When neutral antisite Si on the Ge sublattice (Si_Ge) in Zn₂GeSiN₄ (space group I4̄2m, tetragonal) (supercell size: 40 atoms, reference: pure elements) is calculated with r2SCAN meta-GGA, the defect formation energy is -2.22 eV.
When S on the O site (S_O) (site 1 of 4) in Zn₂Si₃O₈ (space group C2/m, monoclinic) (site fraction 1/24) is calculated with SevenNet-0 (machine-learned potential), the energy of substitution is 3.23 eV.
When a neutral In monovacancy (V_In) in In₄GaNAs₄ (space group I4̄, tetragonal) (supercell size: 30 atoms, reference: pure elements) is calculated with MS0 (remark: doubtful: it includes the strain energy of another functional's geometry), the defect formation energy is 3.95 eV.
We ran r2SCAN0 on MgZn3S4 (space group I-42m) and found that its calculated width of the largest electronic gap close to EF is 4.627 eV and its calculated energy gap between occupied and unoccupied states is 4.627 eV. When Zn0.75Mg0.25S (alloy, P63mc) is measured, the band gap is 3.95 eV (film, 300 K, optical transmission).
We ran r2SCAN+rVV10 on LaO₂ (space group Immm, orthorhombic) and found that its formation enthalpy is -3.11 eV per atom.
We ran HSE06 hybrid DFT on the (100) surface of HfRuPtSi2 (space group I-4m2) (5.9 Å film) and found that its calculated band gap is 0.00 eV.
We ran r2SCAN meta-GGA on the MoSi2-type Au₂Al(100) surface (space group I4/mmm, tetragonal) (film thickness 11.7 Å) and found that its average distance from each atom to its closest neighbor is 2.676 Å, its distance between the top and bottom atomic planes of the slab is 9.918 Å and its smallest interatomic separation is 2.630 Å.
We ran HSE06 hybrid DFT on the KLi₂AsBr₆(112̄0) surface (space group R3̄, rhombohedral) (film thickness 13.4 Å) and found that its valence band maximum below the vacuum level is 7.31 eV.
When a neutral S monovacancy (V_S) in Pu₂O₂S (space group P3̄m1, trigonal) (supercell size: 30 atoms) is calculated with r2SCAN meta-GGA, the M_tot per cell is 62 μ_B and the largest on-site spin moment is 5.063 μ_B.
We ran DFT (PBEsol) on S on the O site (S_O) (site 1 of 2) in YGe₂TaO₈ (space group I4̄m2, tetragonal) (3.12% S-doped) and found that its E_onset (α = 10 μm⁻¹) is 3.930 eV, its spectral reflectance at 589 nm is 15.61 %, its real refractive index (589 nm) is 2.306, its k (589 nm) is 0.000, its real refractive index (193 nm) is 2.326 and its k (193 nm) is 1.053.
When Mn on the Ir site (Mn_Ir) in Ca₅Ir₃O₁₂ (space group P6̄2m, hexagonal) (site fraction 1/6) is calculated with r2SCAN meta-GGA (remark: doubtful: the cells may be in different spin or electronic states, so their differences needn't come from the stated change), the D(E) averaged from about 0.4 eV below to about 0.4 eV above EF is 0.277 states/eV per atom.
We ran PBEsol+SOC on Cu2MoBr6 (space group R-3) and found that its D(E) averaged from about 0.2 eV below to about 0.2 eV above EF is 0.495 states/eV per atom, its largest on-site spin moment is 1.794 μ_B and its magnitude of the largest atomic orbital magnetic moment is 0.061 μ_B.
We ran r2SCAN+SOC on Ir on the vanadium site (Ir_V) in CV₂ (space group P3̄m1, trigonal) (site fraction 1/18) and found that its D(E) averaged from about 0.4 eV below to about 0.4 eV above EF is 0.527 states/eV per atom.
We ran r2SCAN+D3(BJ) on O on the N site (O_N) in Mo₃Pd₂N (space group P4₁32, cubic) (site fraction 1/4) and found that its energy of substitution is -0.90 eV.
When a thin (100)-oriented layer of FePt₂Ni (with a thickness of about 9 Å) is calculated with r2SCAN meta-GGA, the vacuum work function is 4.93 eV.
We ran DFT-LDA on WCrMn4 (space group F-43m) and found that its D(E) averaged from about 0.4 eV below to about 0.4 eV above EF is 1.369 states/eV per atom.
We ran HSE06 hybrid DFT on the MgLaPd₂Ge₂(101̄0) surface (space group P3̄m1, trigonal) (film thickness 7.5 Å) and found that its D(E) averaged from about 0.2 eV below to about 0.2 eV above EF is 0.380 states/eV per atom.
When the Ni₃Fe(100) surface (space group P4/nmm, tetragonal) (film thickness 3.7 Å) is calculated with HSE06 hybrid DFT, the vacuum work function is 4.03 eV.
We ran HSE06 hybrid DFT on the Ba₂Mg₆Sn₃(101̄0) surface (space group P6̄2m, hexagonal) (film thickness 15.1 Å) and found that its D(E) averaged from about 0.2 eV below to about 0.2 eV above EF is 0.286 states/eV per atom.
We ran rev-vdW-DF2 on the (101) surface of LaCr2P2 (space group I4/mmm) (10.7 Å film) (remark: doubtful) and found that its calculated band gap is 0.00 eV.
When the (010) surface of TiAu9 (space group C2/m) (6.0 Å film) is calculated with PET-OMat-S (machine-learned potential), the specific surface energy is 1.08 J/m2.
We ran v2-sregTM on Sn on the Ge site (Sn_Ge) (6-fold site) in LaOsGe₃ (space group I4mm, tetragonal) (16.7% Sn-doped) and found that its D(E) averaged from about 0.4 eV below to about 0.4 eV above EF is 0.381 states/eV per atom.
We ran DFT (PBEsol) on the BaAg₅Zn₂(010) surface (space group Immm, orthorhombic) (film thickness 7.6 Å) (remark: doubtful) and found that its D(E) averaged from about 0.2 eV below to about 0.2 eV above EF is 0.512 states/eV per atom.
We ran DFT (PBEsol) on Pd substituting for Pt in Pt2NiGa (space group P4/mmm) (1 in 16) and found that its D(E) averaged from about 0.4 eV below to about 0.4 eV above EF is 0.815 states/eV per atom, its spin polarization ratio near the Fermi energy is -12.58 %, its M_tot per cell is 3.452 μ_B and its largest on-site spin moment is 0.320 μ_B.